Simulation summary

Li8GeO6 (R-3, #148) was studied in rigid-ion Morse (force field), where its C44 equals 56.53 GPa, its isotropic Poisson ratio (VRH) equals 0.368, its longitudinal wave velocity of the polycrystalline aggregate equals 8.140 km s⁻¹, its aggregate shear-wave velocity V_S equals 3.715 km s⁻¹ and its Debye temperature Θ_D from the average sound velocity equals 616.0 K.

Within SevenNet-0 (machine-learned potential), B4 MgO is found to have a C44 of 49.47 GPa, an isotropic Poisson ratio (VRH) of 0.324, a longitudinal wave velocity of the polycrystalline aggregate of 7.811 km s⁻¹, an aggregate shear-wave velocity V_S of 3.989 km s⁻¹ and a Debye temperature Θ_D from the average sound velocity of 577.2 K. Experimentally, MgO (Fm-3m) has a transverse speed of sound of 5.968 km/s (polycrystal, 99.95% dense, 295 K, ultrasonic interferometry) and a Debye temperature of 946 K (limit as T approaches 0 K). Experimentally, MgO (periclase, Fm-3m) has a longitudinal speed of sound of 9.7 km/s (298 K, VRH aggregate from single-crystal moduli). Experimentally, MgO (rock salt, Fm-3m) has a Poisson's ratio of 0.185 (300 K, Hill average of single-crystal constants, ultrasonic pulse).

Zr6TiTe2 (P-62m) was studied in MACE-MPA-0 (machine-learned potential), where its C44 equals 56.38 GPa, its isotropic Poisson ratio (VRH) equals 0.332, its longitudinal wave velocity of the polycrystalline aggregate equals 4.750 km s⁻¹, its aggregate shear-wave velocity V_S equals 2.384 km s⁻¹ and its Debye temperature Θ_D from the average sound velocity equals 284.6 K.

Within SevenNet-0 (machine-learned potential), IrCo3GeSi3 (R3) is found to have a C44 of 63.02 GPa, an isotropic Poisson ratio (VRH) of 0.351, a longitudinal wave velocity of the polycrystalline aggregate of 5.387 km s⁻¹, an aggregate shear-wave velocity V_S of 2.580 km s⁻¹ and a Debye temperature Θ_D from the average sound velocity of 377.1 K.

Pt3Sc (Pm-3m, #221) (at the lattice parameters of GdPt3) was studied in PBEsol, where its C44 equals 84.65 GPa, its isotropic Poisson ratio (VRH) equals 0.274, its longitudinal wave velocity of the polycrystalline aggregate equals 3.876 km s⁻¹, its aggregate shear-wave velocity V_S equals 2.164 km s⁻¹ and its Debye temperature Θ_D from the average sound velocity equals 279.1 K.

Within LDA, PtInAl (F-43m) is found to have a C44 of 29.42 GPa.

Within SevenNet-0 (machine-learned potential), Sn2CGe (P3m1, #156) (remark: doubtful: it relaxed to a cell whose proportions differ from the given one's by over 8%) is found to have a C44 of 18.72 GPa.

Within PET-OMat-S (machine-learned potential), AlSc2BiO6 (R3, #146) is found to have a C44 of 66.55 GPa, an isotropic Poisson ratio (VRH) of 0.318, a longitudinal wave velocity of the polycrystalline aggregate of 6.564 km s⁻¹, an aggregate shear-wave velocity V_S of 3.390 km s⁻¹ and a Debye temperature Θ_D from the average sound velocity of 490.6 K.